Computed values

Formula & Space group & System & Method & Calculated widest gap near the Fermi level [eV] & Calculated gap between filled and empty levels [eV] & experiment \\
\hline
cadmium metastannate & Pnma & vanadium replacing Sn, on 1 of 8 sublattice sites & PBEsol & 1.178 & 0.000 & undoped CdSnO3 (Pnma): band gap = 3.0 eV (powder) \\